Calculated properties

| crystal | symmetry | case | method | remark | result | measured |
|---|---|---|---|---|---|---|
| MgSnS2 | Pmmm | neutral S vacancy (next to 6 Mg), 24-atom cell | r2SCAN | - | mean outward shift of the defect site's first shell of neighbours 0.233 Å; largest shift of a host atom 1.149 Å | - |
| HfNb₆Mo₂(100) | C2/m, No. 12 | d_slab = 9.8 Å | PBEsol | - | density of states within about 0.2 eV of the Fermi level 1.186 states/eV per atom | - |
| chalcopyrite zinc silicon diphosphide | - | rhodium replacing zinc (Rh_Zn), on 1 of 8 sublattice sites | r2SCAN+D3(BJ) | doubtful | calculated widest gap near the Fermi level 0.586 eV | undoped ZnSiP2 (chalcopyrite, I-42d): band gap = 2.07 eV |
| LaZrSi(100) | P4/nmm, No. 129 | d_slab = 6.4 Å | PBEsol | - | work function 3.36 eV | - |
| WRuNiSi₃(11-20) | R3m, No. 160 | d_slab = 3.9 Å | r2SCAN | - | mean distance to the nearest neighbour 2.293 Å; distance between the film's outermost nuclei 2.074 Å; shortest distance between two atoms 2.222 Å | - |
| cubic barium metastannate | Pm-3m, No. 221 | erbium replacing barium (Er_Ba), on 1 of 8 sublattice sites | PBEsol | - | substitution energy -0.08 eV | - |
| Nb₄₈Te₁₅Br | Pm-3, No. 200 | - | HSE12s | - | density of states within about 0.4 eV of the Fermi level 0.461 states/eV per atom | - |
| CsTlZn₂Sb₂(11-20) | P-3m1, No. 164 | d_slab = 4.5 Å | HISS | - | electron affinity 2.62 eV | - |
| WRh3 | P63/mmc | Nb substituting for Rh, 1 in 18 | r2SCAN+rVV10 | doubtful: it includes the strain energy of another functional's geometry | substitution energy 0.52 eV | - |
| Zr₂Sn | Pnma, No. 62 | neutral missing zirconium atom (v_Zr) (site 1 of 2), 24 atoms/cell | HSE06 | - | density of states within about 0.4 eV of the Fermi level 0.645 states/eV per atom | - |
| Hf₂Nb₂CN₂(100) | Imm2, No. 44 | d_slab = 8.8 Å | r2SCAN | - | surface energy 1.76 J/m² | - |
| TiV₃In₂C₂ | P3m1, No. 156 | neutral indium antisite on the titanium site (In_Ti), pure-element reservoirs, 32-atom supercell | BEEF-vdW | doubtful: it includes the strain energy of another functional's geometry | formation energy 3.97 eV | - |
| Ba2SrHf2O7 | I4/mmm | La substituting for Ba, 1 in 4 | HSE06 | - | calculated gap between filled and empty levels 0.000 eV | - |
| Ag₅Cu | P4/mmm, No. 123 | - | HSE06 | - | density of states within about 0.2 eV of the Fermi level 0.239 states/eV per atom | - |
| Y₂Cu₃Si | Pmm2, No. 25 | indium replacing silicon (In_Si), on 1 of 4 sublattice sites | PBEsol | - | substitution energy 1.00 eV | - |
| Cs₂HgF₆ | Fm-3m, No. 225 | neutral native cesium interstitial (Csᵢ), pure-element reservoirs, 36-atom supercell | PET-MAD-S 1.6 (machine-learned potential) | - | formation energy -4.73 eV | - |
| lanthanum diselenide | Pma2, No. 28 | arsenic replacing selenium (As_Se) (site 4 of 4), on 1 of 16 sublattice sites | HSE06 | - | calculated widest gap near the Fermi level 0.260 eV; calculated gap between filled and empty levels 0.000 eV | LaSe2 (P21/c): band gap = 1.06 eV (film, optical transmission) |
| ZrMoSi | Pnma | (001) surface, 12.3 Å film | HSE06 | doubtful: it includes the strain energy of another functional's geometry | surface energy 2.67 J/m² | - |
| Sc2H2ClBr3 | P3m1 | neutral Sc vacancy (site 1 of 2), 32-atom cell | HSE06+D3 | - | calculated widest gap near the Fermi level 1.545 eV; calculated gap between filled and empty levels 1.545 eV; net spin moment of the cell 1 μB; largest spin moment on one atom 0.206 μB | - |
| Fe₂Co₂PtNi(10-10) | P-3m1, No. 164 | d_slab = 10.5 Å | BEEF-vdW | - | work function 4.44 eV | - |
| Rh₈Cu(110) | I4/mmm, No. 139 | d_slab = 11.3 Å | optB86b-vdW | doubtful: it includes the strain energy of another functional's geometry | surface energy 2.77 J/m² | - |
| Sc3InS6 | R3 | As substituting for S (site 2 of 2), 16.7% As | r2SCAN | - | net spin moment of the cell 1 μB; largest spin moment on one atom 0.453 μB | - |
| BeHgS₂(100) | Pmn2₁, No. 31 | d_slab = 7.4 Å | HSE06 | - | calculated smallest direct gap 3.023 eV | - |
| Sc₅SeS₅ | P-1, No. 2 | hafnium replacing scandium (Hf_Sc) (site 2 of 3), on 1 of 15 sublattice sites | PBEsol | - | substitution energy 1.22 eV | - |